Computed values

compound; symmetry; method; volume [Å³/atom]; expt.
LiNO3; R-3c, rhombohedral; r²SCAN+rVV10; 9; -
Zr2HfN4; R-3m, rhombohedral; r²SCAN+rVV10; 12; -
MgAl2S4; Pnma; DFT-r2SCAN; 19; volume 19.10 Å³/atom (diffraction)
HfNaCsF6; Pnma, orthorhombic; r²SCAN+rVV10; 17; -